When Ag2HgSiTe4 (space group Pc) is calculated with HSE06, the calculated E_gap is 1.15 eV.
We ran r2SCAN on NaSr2Ge2 (space group P4/mbm) and found that its calculated E_gap is 0.00 eV.
When 2H-LiNbSe2 (space group P63/mmc) is calculated with r2SCAN+rVV10, the calculated E_gap is 0.73 eV.
We ran HSEsol on Li4MgPtS4 (space group P-1) (without spin polarization) and found that its calculated E_gap is 1.95 eV.
We ran HSE06 on Tb4CoFeAlCrO12 (space group P-1) (remark: 4f levels left out) and found that its calculated E_gap is 3.14 eV.
When Cd2TeO5 (space group C2/c) is calculated with r2SCAN, the calculated E_gap is 1.20 eV.
We ran r2SCAN on Ga2Al3SeI8Br (space group P1) and found that its calculated E_gap is 3.65 eV.
When lanthanum niobate (LaNbO4) (space group C2/c) is calculated with HSE06, the calculated E_gap is 5.27 eV. In the lab, LaNbO4 (monoclinic fergusonite, C2/c) shows a band gap of 4.35 eV (powder, UV-vis diffuse reflectance).
When Cs2SnGeTe4 (space group C2) is calculated with r2SCAN+rVV10, the calculated E_gap is 0.30 eV.
We ran r2SCAN on terbium oxychloride (TbOCl) (space group P4/nmm) (remark: 4f levels left out) and found that its calculated E_gap is 5.55 eV.
When Ga4SbSi3P3N12 (space group P-43n) is calculated with HSE06, the calculated E_gap is 5.20 eV.
When Ca3Mg2O2N2 (space group R-3m) is calculated with GW (G0W0@r2SCAN), the calculated E_gap is 4.55 eV.